First-principles data

1. TeSe₃ [P4/mmm]: r2SCAN meta-GGA (remark: doubtful) N(E) within ~0.2 eV of EF 0.504 states/eV per atom
2. ordered Ge₀.₅Si₀.₅O₂ [C222₁], shear strain of +1.2% between the [010] and [100] directions: PET-OMAD-S (machine-learned potential) strain energy per atom 0.156 meV atom⁻¹, τ_shear 0.278 GPa
3. NiPd₂PtSi₄ [Pm]: DFT (PBEsol) E_form -0.64 eV per atom
4. PtSe₂, freestanding sheet, uniaxial strain of +2.4% in the sheet plane, transverse to the shortest primitive vector: DFT (PBE) conduction band minimum below the vacuum level 4.44 eV
5. Ba2InTaO6 [Fm-3m]: MACE-MPA-0 (machine-learned potential) mean atomic volume 14.8 Å³ per atom
6. NaLaTi2O6 [Amm2]: rSCAN (remark: doubtful) E_form -3.39 eV per atom
7. beta-Y₂Si₂O₇ [C2/m]: PBE0@PBE theoretical lowest direct bandgap 7.359 eV
8. Ni₉Fe₂Mn [P3̄m1], +3% uniaxial strain parallel to [112̄0]: PET-OMat-S (machine-learned potential) strain energy per atom 6.753 meV atom⁻¹, axial stress under uniaxial loading (tensile positive) 6.166 GPa
9. ReMoW₂S₈ [P3m1]: DFT (PBEsol) N(E) within ~0.4 eV of EF 0.249 states/eV per atom
10. IrCo2Ni [P-6m2], on the lattice of FeCo2Ni: DFT (PBE) N(E) within ~0.2 eV of EF 1.185 states/eV per atom, average Fermi velocity 2.971 10⁵ m/s, spin polarisation in the vicinity of the Fermi level -23.03 %, largest atomic spin magnetic moment 1.592 μ_B
11. SnMg₁₄Sb [Amm2], biaxially strained by -0.8% in the (001) plane: DFT (PBEsol) mean atomic volume 22.5 Å³ per atom
12. wurtzite InN [P6₃mc]: GFN1-xTB (tight binding) (remark: without LO-TO splitting) top zone-centre optical mode 432 cm-1 [measured: InN (F-43m): highest zone-centre phonon 457 cm⁻¹ (film, Raman scattering)]
13. Ba2ZrTiO6 [P4/mmm], +2.4% biaxial strain in the (001) plane: rigid-ion Morse (force field) mean atomic volume 14.2 Å³ per atom
14. V₂ScN₂Br [P6̄m2], +3% uniaxial strain parallel to [11̄00]: PET-OMat-S (machine-learned potential) strain energy per atom 8.092 meV atom⁻¹, axial stress under uniaxial loading (tensile positive) 6.199 GPa
15. dyscrasite (Ag₃Sb) [Pmm2], -0.8% uniaxial strain parallel to [100]: SevenNet-l3i5 (machine-learned potential) (remark: doubtful: it relaxed to a cell whose proportions differ from the given one's by over 8%) strain energy per atom 0.048 meV atom⁻¹, axial stress under uniaxial loading (tensile positive) -0.095 GPa
16. GaN, freestanding sheet: WC theoretical lowest direct bandgap 2.482 eV